CrCl2 (Pnnm, no. 58); r²SCAN+rVV10; average volume per atom: 22.1 Å3/atom; vs experiment: volume 22.88 Å³/atom (diffraction)
TaNb7Mn16Sn8 (Fm-3m); DFT-r2SCAN; average volume per atom: 16.5 Å3/atom
Ta5N3 (Cm, no. 8); DFT-r2SCAN; average volume per atom: 13.0 Å3/atom
Ta4CuC (Cm, no. 8); DFT-r2SCAN; average volume per atom: 14.9 Å3/atom
NaMg2 (Fd-3m, no. 227); DFT-r2SCAN; average volume per atom: 27.7 Å3/atom
srilankite ZrTi2O6; r²SCAN+U; average volume per atom: 10.6 Å3/atom
CuSiO3 (Pmc21, no. 26); r²SCAN+U; average volume per atom: 11.4 Å3/atom; vs experiment: CuSiO3 (R-3): volume 15.50 Å³/atom (diffraction)
Cs4AgSb2Cl12 (P4/mmm, no. 123); HSEsol; average volume per atom: 30.1 Å3/atom
FeSi (P21/c, no. 14); DFT-r2SCAN; average volume per atom: 10.8 Å3/atom
ZrTa3Fe7Co (P3m1, no. 156); DFT-PBEsol; average volume per atom: 12.7 Å3/atom
antiperovskite Ba3SnO (Pm-3m); r²SCAN+rVV10; average volume per atom: 32.2 Å3/atom; vs experiment: volume 32.34 Å³/atom (diffraction)
Hf2Ni3As3 (Pnma), no spin; r²SCAN+rVV10; average volume per atom: 14.9 Å3/atom